Calculated properties

Within WC, B2 ScRu (space group Pm3̄m) (-3.6% uniaxial deformation along [001]) (remark: without LO-TO splitting) is found to have a highest zone-center phonon of 224 cm-1.

Na₆PBi (space group P6̄m2) (+0.75% biaxial strain parallel to (0001)) was studied in DFT-PBEsol (remark: without LO-TO splitting), where its highest zone-center phonon equals 215 cm-1.

Within rev-vdW-DF2, SnGeSTe (space group R3m) (-3.6% biaxial strain in the (0001) plane, other dimensions held) (remark: without LO-TO splitting) is found to have a highest zone-center phonon of 209 cm-1.

Within DFT-PBE, CsCl-type CsI (space group Pm-3m) (-3.6% biaxial strain in the (110) plane, other dimensions held) (remark: without LO-TO splitting) is found to have a highest zone-center phonon of 66 cm-1. When unstrained CsI (Pm-3m) is measured, the highest zone-centre phonon is 63.7 cm⁻¹ (give or take 1.7).

tetragonal CsO₂ (space group I4/mmm) was studied in PET-OMAD-S (machine-learned potential) (remark: without LO-TO splitting), where its highest zone-center phonon equals 1187 cm-1. Experimentally, it has a highest zone-centre phonon of 1134 cm⁻¹ (powder, 295 K, Raman).

Within SevenNet-0 (machine-learned potential), WMo₂CrN₄ (space group P3̄m1) (remark: without LO-TO splitting) is found to have a highest zone-center phonon of 614 cm-1.

SiSn (space group Pmm2) was studied in PET-MAD-S 1.6 (machine-learned potential) (remark: without LO-TO splitting), where its highest zone-center phonon equals 414 cm-1.

Mn₂Ni₄HgGe (space group R3̄m) was studied in SevenNet-l3i5 (machine-learned potential) (remark: without LO-TO splitting), where its highest zone-center phonon equals 242 cm-1.